Calculated properties

rhombohedral MnO (R$\bar{3}$m), (0001) biaxial strain, ε = -0.5%
functional: PET-OMat-S (machine-learned potential)
volume per atom: 11.4 Å³ per atom
measured: unstrained MnO (Fm-3m): volume 10.99 Å³/atom (diffraction)

tetragonal Ga$_5$P$_2$As$_3$ (I$\bar{4}$m2), (001) biaxial strain, ε = -2.4%
functional: GFN1-xTB (tight binding)
volume per atom: 22.7 Å³ per atom